DFT results

formula	symmetry	case	method	remark	result	measured
Ag2PO4	I4/mmm	neutral Ag vacancy, 28-atom cell	r2SCAN	-	average outward displacement of the defect's nearest neighbors 0.135 angstrom; maximum host-atom displacement 0.170 angstrom	-
trigonal HfTiNbN3	P3m1, trigonal	(11-20) face, 9.3 Å film	HSEsol+SOC	-	computed band gap 0.0 eV	-
monoclinic Ag8Ga2Sb	C2/m, monoclinic	-	MACE-MPA-0 (machine-learned potential)	-	V/N 18 A^3/atom	-
ScHf5C6	C2/m	-	PBEsol	-	computed band gap 0.0 eV	-
monoclinic In2PSb	Cm, monoclinic	(010) face, 8.8 Å film	PBEsol	-	ionisation energy 4.9 eV	-
monoclinic Ga5Al3As7Sb	Pm, monoclinic	neutral vacant arsenic site (site 4 of 7), 32-atom cell	HSE06	doubtful	net magnetic moment of the simulation cell (spin only) 0.500 μB; largest local magnetic moment (spin contribution) 0.057 μB	-
monoclinic HfTa3N6	P2_1/m, monoclinic	neutral vacant tantalum site (site 3 of 3), 40-atom cell	HSE06	-	near-Fermi-level density of states (DOS, window half-width ≈ 0.4 eV) 0.097 states/eV per atom	-
orthorhombic Ca3Al2Si2	Immm, orthorhombic	(010) face, 4.5 Å film	PBEsol	-	E_surf 0.9 J m-2	-
rhombohedral PrC3O6H3	R3m, rhombohedral	phosphorus replacing oxygen (3-fold site), 1 in 12	PBEsol	-	unit cell dimension a 11.12 angstrom; lattice constant c 4.117 angstrom; mean separation between the doped site and its nearest neighbour (NN) 1.692 angstrom; relative variation of the volume per atom 6.082 %	-
MgLa2GeO6	R-3	Ga substituting for Ge, 1 in 7	r2SCAN	-	unit cell dimension a 5.533 angstrom; lattice constant c 13.34 angstrom; doped-site bond distance d_avg, averaged over the 6 nearest neighbours 1.964 angstrom; relative variation of the volume per atom 0.475 %	-
rhombohedral Pb2SeTe	R3m, rhombohedral	(11-20) face, 8.7 Å film	HSE06	-	computed band gap 1.9 eV	bulk PbSe0.5Te0.5 (alloy, Fm-3m): band gap 0.3 eV (300 K, optical gap)
rhombohedral CaZnSbH	R3m, rhombohedral	tin replacing antimony, 1 in 8	r2SCAN	doubtful: the moment doesn't fit the electron count, so bands are partly filled on this k-mesh	net magnetic moment of the simulation cell (spin only) 0.555 μB; largest local magnetic moment (spin contribution) 0.109 μB	-